* Nb2Co3Al3 (space group No. 99): PET-MAD-S 1.6 (machine-learned potential) volume per atom 13.6 Å3/atom
* Mg2HgO3 (space group P2/m): DFT (PBEsol) volume per atom 11.3 Å3/atom
* Ba2ScRuO6 (space group No. 225): DFT (PBEsol) (remark: not the ground state) volume per atom 13.3 Å3/atom
* C15H7Cl2N4O2 (space group P21/c), at 2 GPa: PET-MAD-S 1.6+D3(BJ) (machine-learned potential) volume per atom 10.6 Å3/atom; vs experimental value: C15H7Cl2N4O2 (P21/c) at ambient pressure: volume 11.85 Å³/atom (293 K, diffraction)
* Mn5Sn6 (space group No. 71): r2SCAN meta-GGA (remark: not the ground state; doubtful: it relaxed to a cell whose proportions differ from the given one's by over 8%) volume per atom 21.3 Å3/atom
* Cu4Ge2Se3S3 (space group Pmm2), Pmm2 order with 56% unlike pairs: DFT (PBEsol) volume per atom 19.7 Å3/atom
* AgInP2SeS5 (space group No. 1): rev-vdW-DF2 volume per atom 22.2 Å3/atom
* La2Ir4GeSn3 (space group P-4m2): PET-MAD-S 1.6 (machine-learned potential) volume per atom 21.1 Å3/atom
* Pt7AlGe2 (space group No. 139): r2SCAN meta-GGA volume per atom 15.9 Å3/atom
* A15 V3Sn, -1.5% biaxial strain in the (111) plane: HSE06 hybrid DFT volume per atom 14.7 Å3/atom; vs experimental value: unstrained V3Sn (Pm-3n): volume 15.44 Å³/atom (diffraction)
* LuPt5 (space group No. 191): DFT (PBEsol) volume per atom 17.5 Å3/atom
* C7H7IN2Se (space group No. 2), at 2 GPa: PET-OMat-S+D3(BJ) (machine-learned potential) volume per atom 11.0 Å3/atom
* HfCuGa2 (space group No. 63), at 2 GPa: r2SCAN meta-GGA volume per atom 15.4 Å3/atom
* Pb5Mg2Se2Te5 (space group No. 160), +1% biaxial strain in the (0001) plane: r2SCAN meta-GGA volume per atom 31.1 Å3/atom
* B1 MgO: DFT (PBEsol) volume per atom 9.4 Å3/atom; vs experimental value: volume 9.34 Å³/atom (296 K, diffraction)
* Ni3S4 (space group No. 227): DFT (PBEsol) volume per atom 14.4 Å3/atom; vs experimental value: volume 16.05 Å³/atom (diffraction)